Computed values

Within MACE-MPA-0 (machine-learned potential), LaLu2ScO6 [No. 156] is found to have an elastic constant C11 of 215.4 GPa, an elastic constant C12 of 156.4 GPa, an elastic constant C13 of 99.71 GPa, an elastic constant C33 of 165.2 GPa and an elastic constant C44 of 71.39 GPa.
Hf6CN3 [No. 6] ((100)-plane biaxial strain: +0.75%) was studied in r2SCAN, where its lattice constant a equals 5.561 Å, its lattice constant b equals 3.245 Å, its lattice constant c equals 8.059 Å, its density equals 13.21 g/cm³, its mean distance to the nearest neighbour equals 2.265 Å and its shortest distance from Hf to its first shell of neighbours equals 2.254 Å.
CaMgCo2Al8 [No. 65] was studied in MACE-MPA-0 (machine-learned potential), where its energy of formation equals -0.30 eV per atom.
SnC [No. 186] ((0001)-plane biaxial strain: +2%) was studied in GLLB-SC, where its mean electron mass equals 0.07 electron masses.
Within revPBE, PdCoB [No. 69] is found to have a density of states within about 0.2 eV of the Fermi level of 0.881 states/eV per atom, a spin polarisation near the Fermi level of -49.51 % and a largest spin moment on one atom of 1.120 μB.
Within LDA, cubic NaTaO3 (under 4 GPa pressure) (remark: doubtful) is found to have a hole mass (harmonic mean over directions) of 1.570 m_e.
antiperovskite Li3OCl ((111)-plane biaxial strain: +0.75%) was studied in PBEsol, where its volume equals 11.5 Å³ per atom.
willemite-II Si3N4 (under 12 GPa pressure) was studied in PBEsol (remark: without LO-TO splitting), where its top optical phonon equals 971 cm⁻¹. When Si3N4 (P63/m) at ambient pressure is measured, the highest zone-centre phonon is 1047 cm⁻¹ (Raman).
Within PBE, RbLaTi2O6 [No. 123] (remark: doubtful) is found to have a mean electron mass of 0.65 electron masses.
TaNbO5 [C2/m] (-3.6% uniaxial strain along [010]) was studied in r2SCAN, where its lattice constant a equals 7.761 Å, its lattice constant b equals 7.443 Å, its lattice constant c equals 7.085 Å, its density equals 6.240 g/cm³, its mean distance to the nearest neighbour equals 1.896 Å and its shortest distance from Ta to its first shell of neighbours equals 1.902 Å.
Li2In3Sn2Pb [No. 47] ((001)-plane biaxial strain: +0.75%) was studied in PET-MAD-S 1.6 (machine-learned potential), where its energy relative to the unstrained cell equals 0.521 meV/atom and its mean in-plane stress, positive in tension equals 0.454 GPa.
Within PBE+D3(BJ), InVTe3 [No. 156] is found to have a net moment of 0.40 μB per atom.
Within PET-OMat-S (machine-learned potential), Y3ScAu4 [No. 229] (remark: without LO-TO splitting) is found to have a top optical phonon of 158 cm⁻¹.
cubic ZrN was studied in PBE+SOC, where its density of states within about 0.2 eV of the Fermi level equals 0.325 states/eV per atom and its mean Fermi velocity equals 10.30 10⁵ m/s.
Hg2AsBr [No. 156] was studied in PBEsol, where its density of states within about 0.2 eV of the Fermi level equals 0.143 states/eV per atom.
Pt6InP [No. 123] was studied in TPSS (remark: doubtful: it includes the strain energy of another functional's geometry), where its energy of formation equals -0.14 eV per atom.
PbSiCO [No. 156] was studied in PBE+U (remark: doubtful), where its mean Fermi velocity equals 2.033 10⁵ m/s.
YSc2B2N5 [No. 71] was studied in SevenNet-0 (machine-learned potential) (remark: without LO-TO splitting), where its top optical phonon equals 813 cm⁻¹.
Within MACE-MPA-0 (machine-learned potential), DyYN2 [No. 123] is found to have an elastic constant C44 of 123.1 GPa, a Poisson's ratio (Hill average) of 0.200, a longitudinal speed of sound in a polycrystal of 6.390 km/s, a transverse speed of sound in a polycrystal of 3.912 km/s and an elastic Debye temperature of 523.7 K.
Within PW91, RhCo [No. 156] (P3m1 chemical order, 38% hetero-pairs) (remark: doubtful: it includes the strain energy of another functional's geometry) is found to have an energy of formation of 0.09 eV per atom.
Within PBEsol, AgHg2GaS4 [Pmn21] is found to have a calculated band gap of 0.19 eV.
An ultrathin sheet of GeBi2Se2Te2 was studied in r2SCAN, where its mean in-plane Young's modulus of the sheet equals 75.73 N/m.
ordered MnS0.5Te0.5 [No. 6] (uniaxial [100] strain of +0.75%) was studied in PBEsol, where its largest spin moment on one atom equals 3.519 μB, its energy relative to the unstrained cell equals 0.201 meV/atom and its uniaxial stress, positive in tension equals 0.332 GPa.
An ultrathin sheet of Sb2Te3 was studied in PBE, where its electron affinity equals 4.33 eV.